Benchmark for C4H8Cl2O2Sn (P21/c)

### Volume
| source | value | notes |
|---|---|---|
| r2SCAN+rVV10 | 11.9 Å³/atom | calculated |
| measured | 12.81 Å³/atom | 298 K, diffraction |